PET-OMAD-S (machine-learned potential) predicts that ordered La3Al0.5In0.5N (Fm-3m) has a bulk modulus of 65 GPa.

PW91 predicts that alpha-Sc (-4.5% strain applied along the [0001] axis) has a density of states within about 0.2 eV of the Fermi level of 1.808 states/eV per atom, a mean Fermi velocity of 2.641 10⁵ m/s, a Drude plasma energy (mean over directions) of 4.096 eV, a Drude plasma energy (in the basal plane) of 3.355 eV, a Drude plasma energy (along c) of 5.275 eV and a resistivity times mean free path, ρλ (mean over directions) of 8.721 10⁻¹⁶ Ω m².

DFT (LDA) gives CoRuSi (F-43m) a net moment of 0.40 μB per atom.

Measurements on BaS (Fm-3m) find a band gap of 4.0 eV. r²SCANh predicts that rock-salt BaS has a calculated band gap of 3.12 eV.

When unstrained GeO2 (P42/mnm) is measured, the C12 is 188.2 GPa (single crystal, ultrasonics). When unstrained GeO2 (rutile structure, P42/mnm) is measured, the shear modulus is 150.8 GPa (298 K, isotropic average), the C11 is 337.2 GPa (298 K) and the C13 is 187.4 GPa (298 K). When unstrained GeO2 (tetragonal, P42/mnm) is measured, the Young's modulus is 378 GPa. DFT-PBEsol predicts that argutite (GeO2) (+0.75% biaxial strain parallel to (001)) has a shear modulus (Hill average) of 128.1 GPa, a Young's modulus (Hill average) of 320.4 GPa, an elastic constant C11 of 269.4 GPa, an elastic constant C12 of 150.6 GPa and an elastic constant C13 of 158.7 GPa.

In the lab, TiB (Pnma) shows a formation enthalpy of -160.25 kJ/mol (298 K). DFT-PBE gives B27-TiB (remark: doubtful: it includes the strain energy of another functional's geometry) an energy of formation of -0.83 eV per atom.

WC gives fcc Ir (Fm-3m) (at 8 GPa) a density of states within about 0.2 eV of the Fermi level of 0.882 states/eV per atom and a mean Fermi velocity of 8.117 10⁵ m/s.

WC gives Li2CP2 (I4/mmm) a volume of 23.9 Å³ per atom.

DFT-PBE predicts that rutile SnO2 (P42/mnm) (+2.25% biaxial strain in the (001) plane, other dimensions held) has an energy relative to the unstrained cell of 12.69 meV/atom and a mean in-plane stress, positive in tension of 7.036 GPa.

In experiments on unstrained ZnS (2H, P63mc), the band gap is 3.91 eV (2 K, gap at Gamma). PBE0@PBE gives wurtzite ZnS (P63mc) (+0.75% biaxial strain in the (0001) plane) a calculated band gap of 4.20 eV.

When Pt (Fm-3m) is measured, the bulk modulus is 282.7 GPa (298 K). AM05 predicts that Pt (Fm-3m) has a bulk modulus of 294 GPa.

RPBE predicts that LiAu (P63/mmc) has a density of states within about 0.2 eV of the Fermi level of 0.251 states/eV per atom.